Formula  Space group  Theory  Remark  Energy of formation [eV/atom]  measured
ordered Sn0.5Ge0.5O  P4/nmm, #129  vdW-DF-cx  doubtful: it includes the strain energy of another functional's geometry  -1.27  -
K3MoTe4  I-43m, #217  LAK  doubtful: it includes the strain energy of another functional's geometry  -0.73  -
MgTiO3  P4mm, #99  r²SCAN  -  -3.03  MgTiO3 (R-3): formation enthalpy = -3.26 eV/atom (298 K, Kubaschewski's thermochemical tables)
Fe2Ir4Au3  C2/m, #12  r²SCAN  doubtful: it includes the strain energy of another functional's geometry  0.22  -
In3NSb2  Cm, #8  PBEsol  -  0.20  -
WMoSe3Te  P-3m1, #164  r2SCAN+rVV10  -  -0.52  -
Lu6TaO12  R-3, #148  PBEsol  -  -3.44  -
ZrVMoN3  I4mm  SCAN  doubtful: it includes the strain energy of another functional's geometry  -1.05  -
Al2ZrO5  Cmcm, #63  LDA  -  -3.52  -
YCu2As2Te2O4  I4/mmm, #139  HSE06+D3(BJ)  doubtful: it includes the strain energy of another functional's geometry  -1.25  -
CoNiCuAl2  P3m1, #156  HSE06  doubtful: it includes the strain energy of another functional's geometry  -0.14  -
Sn2GeSiP4  I-4, #82  PBEsol  -  0.07  -
YIr2In  P63/mmc, #194  MACE-MPA-0 (machine-learned potential)  -  -0.43  -
PtCoNi  P3m1, #156  HSE06  -  -0.09  -
TaSn2S4Se2  C2/m, #12  rVV10  -  -0.59  -
Ba2UP2O10  C2/m  revTPSS  doubtful: it includes the strain energy of another functional's geometry  -2.85  -